{"formula": "BST50 (BaSrTi2O6)", "sg": "No. 123", "xc": "PBEsol", "average electron effective mass [mₑ]": 0.56}
{"formula": "titanium tantalum silicide (TiTaSi2)", "sg": "No. 187", "case": "+2.4% uniaxial deformation along [001]", "xc": "r2SCAN", "V/N [Å^3/atom]": 15}
{"formula": "Nb2W2SSe7", "sg": "Pm", "case": "+2% biaxial strain in the (001) plane, other dimensions held", "xc": "PBE+D3(BJ)", "average nearest-neighbor distance [Å]": 2.524, "shortest Se–X distance (X in the first shell) [Å]": 2.540, "longest Se–neighbour distance in the first coordination sphere [Å]": 2.622}
{"formula": "Al4As3Sb", "sg": "No. 25", "xc": "PBE", "remark": "doubtful", "mean electronic dielectric constant ε∞": 10.49}
{"formula": "Mg4Se3S", "sg": "No. 221", "xc": "PBE", "min. optical phonon freq. at Γ (imag. as negative) [1/cm]": 81.41, "mean electronic dielectric constant ε∞": 6.247, "polarization-averaged long-wavelength refractive index": 2.499, "birefringence (ne − no)": 0.000}
{"formula": "ilmenite-type MgSnO3", "sg": "R-3", "xc": "r2SCAN+rVV10", "calculated direct band gap [eV]": 3.734}
{"formula": "titanium molybdenum nitride (TiMoN)", "sg": "No. 5", "xc": "SevenNet-l3i5 (machine-learned potential)", "formation energy per atom [eV atom⁻¹]": -0.9}
{"formula": "HfSiS", "sg": "No. 129", "case": "under biaxial strain of -1% in the (001) plane", "xc": "PBEsol", "remark": "doubtful", "longest Hf–neighbour distance in the first coordination sphere [Å]": 2.778}
{"formula": "nitratine (sodium nitrate)", "case": "under biaxial strain of +2.4% in the (0001) plane", "xc": "HSE06@PBE", "calculated energy band gap [eV]": 5.2}
{"formula": "indium aluminum oxide (In3AlO6)", "sg": "No. 8", "xc": "PBE", "formation energy per atom [eV atom⁻¹]": -1.8}
{"formula": "neodymium lanthanum bromide (NdLaBr4)", "case": "two-dimensional structure, in-plane εxx = εyy = +6%", "xc": "PBEsol", "average nearest-neighbor distance [Å]": 3.195, "separation of the outermost nuclei along the surface normal [Å]": 3.319, "shortest Br–X distance (X in the first shell) [Å]": 3.191, "longest Br–neighbour distance in the first coordination sphere [Å]": 3.933}
{"formula": "scandium aluminate (ScAlO3)", "sg": "No. 140", "case": "at 3 GPa", "xc": "r2SCAN+rVV10", "calculated direct band gap [eV]": 3.180}
{"formula": "tin silicide (SnSi3)", "sg": "No. 42", "xc": "SevenNet-l3i5 (machine-learned potential)", "V/N [Å^3/atom]": 25}
{"formula": "CsAuF2", "sg": "R-3m", "xc": "revPBE", "calculated energy band gap [eV]": 0.6}
{"formula": "thallium chromium fluoride (Tl3CrF6)", "sg": "No. 225", "xc": "PBE+U", "unit-cell parameter a [Å]": 9.182, "experiment": "a = 8.98 Å (cubic high-temperature form)"}
{"formula": "silicon carbide (SiC)", "sg": "No. 156", "xc": "PBEsol", "formation energy per atom [eV atom⁻¹]": 0.5, "experiment": "SiC (phase not stated): formation enthalpy = -15 kcal/mol (298 K)"}
{"formula": "InGaAsSb", "sg": "No. 160", "case": "under biaxial strain of +1.5% in the (0001) plane", "xc": "PET-OMat-S (machine-learned potential)", "strain energy per atom [meV/atom]": 4.362, "average in-plane stress (tensile positive) [GPa]": 1.517}
{"formula": "SnAl2", "sg": "Immm", "case": "+0.8% biaxial strain in the (010) plane", "xc": "PET-OMAD-S (machine-learned potential)", "strain energy per atom [meV/atom]": 0.627, "average in-plane stress (tensile positive) [GPa]": 0.628}
{"formula": "rock-salt scandium nitride", "case": "-1.6% uniaxial deformation along [110]", "xc": "PBEsol", "V/N [Å^3/atom]": 11, "experiment": "unstrained ScN (Fm-3m): volume = 11.39 Å³/atom (diffraction)"}
{"formula": "Cd2TeS", "sg": "No. 123", "xc": "PBE", "ρ [g/cc]": 6.387, "average nearest-neighbor distance [Å]": 2.923, "unit-cell parameter a [Å]": 4.133, "cell length c [Å]": 5.851, "average Cd-site bond length (6 nearest neighbors) [Å]": 2.924}
{"formula": "hafnium tin telluride (HfSnTe4)", "sg": "No. 82", "xc": "PBE0@PBE", "calculated direct band gap [eV]": 1.873}
{"formula": "indium aluminum nitride (InAlN2)", "sg": "No. 122", "case": "+3.6% biaxial strain in (001), no Poisson relaxation", "xc": "PBEsol", "calculated energy band gap [eV]": 1.0, "experiment": "Al0.5In0.5N (alloy, wurtzite, P63mc): optical gap = 2.56 eV (film, sputtered on sapphire, degenerate n-type 10^20-10^21 cm-3, Burstein-Moss shifted)"}
{"formula": "CoPd", "sg": "P-6m2", "case": "+1.5% uniaxial strain along [0001]", "xc": "PBEsol", "min. optical phonon freq. at Γ (imag. as negative) [1/cm]": 133.2}
{"formula": "RuCo3", "sg": "R-3m", "case": "-1% biaxial strain in the (0001) plane", "xc": "PBEsol", "magnetization M [μ_B/atom]": 1.0}